DFT results

Within PET-MAD-S 1.6 (machine-learned potential), pyrite-type palladium diselenide (-3% uniaxial strain along [111]) is found to have a volume of 20 Å³/atom. Measurements on unstrained PdSe2 (Pbca) find a volume of 21.20 Å³/atom (diffraction).

SnCdHgSe3 (P3m1) was studied in DFT-LDA, where its volume equals 30 Å³/atom.